DFT results

wurtzite GaAs (P63mc); PET-OMat-S+D3(BJ) (machine-learned potential); average volume per atom 23.0 A^3/atom [experimental value: GaAs (F-43m): volume 22.59 Å³/atom (diffraction)]
BrClCuLi (No. 156), (11-20) face, 7.8 Å film; DFT (PBEsol); average nearest-neighbor distance 2.296 Å; film thickness t from the outermost nuclear positions 6.322 Å; shortest interatomic contact 2.219 Å
skippenite (Bi2Se2Te) (No. 166), 2D slab, 2 layers; PBE+D3(BJ); valence band maximum below the vacuum level 5.50 eV
Ga3InSe2Te2 (No. 156), neutral Ga-on-In antisite (GaIn), 32-atom cell; HSE06@PBE; calculated largest Eg near the Fermi energy 0.538 eV; calculated highest occupied to lowest unoccupied eigenvalue gap 0.538 eV
AuP2Tl (No. 160), (11-20) face, 6.1 Å film; PET-MAD-S 1.6 (machine-learned potential); surface energy γ 0.31 J/m2
Hf2Pt2S3SeTe4, 2D slab; HSEsol (remark: doubtful: the step to a band edge, which was taken from another method's bands, may not hold here); valence band maximum below the vacuum level 4.72 eV
gallium(III) phosphide, As dopant on a P site (AsP), 1 in 16; DFT (PBEsol); lattice parameter along the a axis 5.449 Å; average nearest-neighbor distance at the 4-coordinate dopant site 2.424 Å; volume change per atom 0.833 %
Ni2Pt (No. 71), (001) face, 3.9 Å film; DFT (r2SCAN); density of electronic states g(E) within roughly 0.2 eV on either side of the Fermi level 1.028 states/eV per atom; spin polarisation near the Fermi level -66.91 %; largest atomic spin magnetic moment 0.955 Bohr magnetons